First-principles data

## rhombohedral Co$_2$In$_2$Si$_3$ (space group R$\bar{3}$m, No. 166)
r²SCAN results
atomic volume: 16 Å³ per atom

## tetragonal NiIr$_2$Cu (space group P4mm, No. 99)
r²SCAN results
atomic volume: 13 Å³ per atom

## tetragonal silver selenide (Ag$_2$Se) (space group I4/m, No. 87)
r²SCAN results
atomic volume: 28 Å³ per atom
observed: Ag2Se (P212121): volume = 19.80 Å³/atom (diffraction)

## MnFeCo2 (space group Fm-3m)
OFR2 results
atomic volume: 11 Å³ per atom

## monoclinic La$_3$Si$_3$Sb (space group P2/m, No. 10)
r²SCAN results
atomic volume: 28 Å³ per atom

## monoclinic AgAsSe$_3$ (space group P2$_1$/c, No. 14)
r2SCAN+rVV10 results
atomic volume: 24 Å³ per atom

## BaNi2TiO6 (space group C2/m)
r2SCAN+U results
atomic volume: 12 Å³ per atom

## rhombohedral Ag$_4$P$_3$ (space group R$\bar{3}$, No. 148)
r2SCAN+rVV10 results
atomic volume: 18 Å³ per atom

## Zr2WN4 (space group P21)
r²SCAN results
atomic volume: 12 Å³ per atom

## LaSbTe3 (space group P21/m)
r2SCAN+rVV10 results
atomic volume: 33 Å³ per atom

## triclinic Al$_2$WO$_5$ (space group P$\bar{1}$, No. 2)
HSE06 results
atomic volume: 11 Å³ per atom

## trigonal Fe$_6$CoRhPt (space group P$\bar{3}$m1, No. 164)
r²SCAN results
atomic volume: 13 Å³ per atom

## triclinic Sr$_2$CuNiCoFeN$_4$ (space group P1, No. 1)
r²SCAN results
atomic volume: 14 Å³ per atom

## monoclinic Ga$_4$Si (space group P2/c, No. 13)
r²SCAN results
atomic volume: 20 Å³ per atom

## monoclinic LaHfSbO$_5$ (space group P2$_1$/c, No. 14)
r2SCAN+rVV10 results
atomic volume: 14 Å³ per atom

## tetragonal CoPt$_4$Zn$_5$ (space group P4/m, No. 83)
r²SCAN results
atomic volume: 14 Å³ per atom

## MgTi3O4 (space group C2/m)
r2SCAN+U results
atomic volume: 11 Å³ per atom

## triclinic SrMo$_2$O$_4$ (space group P$\bar{1}$, No. 2)
r²SCAN results
atomic volume: 13 Å³ per atom

## rhombohedral Pb$_2$InSbTe$_4$ (space group R$\bar{3}$m, No. 166)
r2SCAN+rVV10 results
atomic volume: 33 Å³ per atom

## rhombohedral Al$_5$BiP$_4$ (space group R$\bar{3}$m, No. 166)
r2SCAN+rVV10 results
atomic volume: 23 Å³ per atom

## ErMnSi (space group Pnma)
r²SCAN results
atomic volume: 19 Å³ per atom

## monoclinic FeSi$_2$P$_4$ (space group Cm, No. 8)
r2SCAN+rVV10 results
atomic volume: 15 Å³ per atom

## triclinic SbAsSe$_4$ (space group P1, No. 1)
r2SCAN+rVV10 results
atomic volume: 26 Å³ per atom

## As2O3 (space group R3m)
r2SCAN+U results
atomic volume: 19 Å³ per atom
observed: As2O3 (P21/c): volume = 15.30 Å³/atom (diffraction)

## cubic tribarium tungstate (Ba$_3$WO$_6$) (space group Fm$\bar{3}$m, No. 225)
r²SCAN results
atomic volume: 17 Å³ per atom

## orthorhombic Mn$_3$FeGe$_3$ (space group Cmc2$_1$, No. 36)
r²SCAN results
atomic volume: 15 Å³ per atom

## tetragonal silver orthovanadate (Ag$_3$VO$_4$) (space group I$\bar{4}$2m, No. 121)
r²SCAN results
atomic volume: 15 Å³ per atom
observed: Ag3VO4 (C2/c): volume = 14.55 Å³/atom (153 K, diffraction)

## hexagonal Zr$_6$AlGe (space group P$\bar{6}$m2, No. 187)
r²SCAN results
atomic volume: 21 Å³ per atom

## Ti2V5Ga (space group Fm-3m)
r²SCAN results
atomic volume: 15 Å³ per atom

## monoclinic SiSe$_3$ (space group P2$_1$/c, No. 14)
r2SCAN+rVV10 results
atomic volume: 28 Å³ per atom

## triclinic Hf$_2$WO$_7$ (space group P1, No. 1)
r2SCAN+rVV10 results
atomic volume: 12 Å³ per atom

## YScPa2O8 (space group P-42m)
r²SCAN results
atomic volume: 12 Å³ per atom